First-principles data

- L12 PdCu3 (Pm-3m), -0.75% uniaxial strain along [110]: PET-OMat-S (machine-learned potential) volume 12.7 Å³ per atom [measured: unstrained PdCu3 (Pm-3m): volume = 12.56 Å³/atom (diffraction)]
- O₆ThTiZr (Cm, monoclinic), -1.6% uniaxial strain along [100]: r2SCAN+rVV10 volume 13.6 Å³ per atom
- Hf₅N₈Sc₂Zr (I4/mmm, tetragonal), at 6 GPa: PBEsol volume 11.1 Å³ per atom
- Co₂O₅Y₂ (P4₂/m, tetragonal): PBEsol volume 11.2 Å³ per atom
- As₆AuGa₂Sb₃ (P3m1, trigonal): rev-vdW-DF2 volume 28.4 Å³ per atom
- HgTe (P3₂21, trigonal), -3.6% uniaxial strain along [0001]: LDA volume 28.3 Å³ per atom [measured: unstrained HgTe (F-43m): volume = 33.50 Å³/atom (diffraction)]
- HfO₆Si₂ (C222, orthorhombic), at 5 GPa: r2SCAN volume 16.1 Å³ per atom
- LuS2 (P21/c): r2SCAN-L volume 19.1 Å³ per atom
- CrCsTe₂ (R3m, rhombohedral), +1% biaxial strain in the (0001) plane: MACE-MPA-0 (machine-learned potential) volume 34.2 Å³ per atom
- As₂NaO₇Sc (C2, monoclinic), -1% biaxial strain in the (001) plane: r2SCAN volume 13.0 Å³ per atom
- HfSi3C4 (Amm2), Amm2 order: r2SCAN volume 11.7 Å³ per atom
- Co₃Fe₂NiPt₂ (I4̄m2, tetragonal): PBEsol volume 11.9 Å³ per atom
- Fe₈Ge₃SiZr₂ (Amm2, orthorhombic), spins alternating (100) planes: HSE06 volume 14.7 Å³ per atom
- MgCd3Zn6S10 (Pm): PBEsol volume 21.1 Å³ per atom
- Ga₂TiZn (P4/mmm, tetragonal): TM volume 14.6 Å³ per atom
- Ag2ZnO4 (I41/a): r2SCAN volume 11.6 Å³ per atom
- KLi₄Rb₃Te₄ (I4mm, tetragonal), -1% biaxial strain in the (001) plane: LDA volume 28.9 Å³ per atom
- K₂O₆RuSc (Fm3̄m, cubic): r2SCAN volume 12.6 Å³ per atom
- Hf₂Se₆Ti (C2/m, monoclinic), +0.5% uniaxial strain along [010]: HSE06+D3 volume 24.6 Å³ per atom
- PbSc₄Te₃ (Pm3̄m, cubic): LDA volume 23.9 Å³ per atom
- TaCo8 (I4/mmm): SevenNet-0 (machine-learned potential) volume 11.4 Å³ per atom
- Ti5SnSi2 (I4/mcm): PET-OMat-S (machine-learned potential) volume 16.7 Å³ per atom
- AgHg2AlS4 (I-42m): PET-OMat-S (machine-learned potential) volume 24.2 Å³ per atom
- Pb5Sn2Se7 (Immm), Immm order with 48% unlike pairs: PBEsol volume 27.8 Å³ per atom
- CoNiSc₆ (Pmmm, orthorhombic): PBEsol volume 19.4 Å³ per atom
- SiO2 (P6222): PBEsol volume 13.8 Å³ per atom [measured: volume = 13.23 Å³/atom (diffraction)]
- B₆V₅ (Cmmm, orthorhombic), +1.2% biaxial strain in the (001) plane: PET-OMAD-S (machine-learned potential) volume 8.7 Å³ per atom
- Ga₂La (P6/mmm, hexagonal), +2% uniaxial strain along [1-100]: PBEsol volume 23.3 Å³ per atom [measured: unstrained Ga2La (P6/mmm): volume = 23.79 Å³/atom (diffraction)]
- BaPbGa4O8 (Pm): PBEsol volume 15.5 Å³ per atom
- Ag₂Ni₂Sn₃ (Amm2, orthorhombic): PET-OMat-S (machine-learned potential) volume 19.5 Å³ per atom
- cubic Ba₂BiO₆Ta (Fm3̄m, cubic): PBEsol volume 15.8 Å³ per atom
- LiLuS₂ (R3̄m, rhombohedral), -3% biaxial strain in the (0001) plane: r2SCAN volume 18.5 Å³ per atom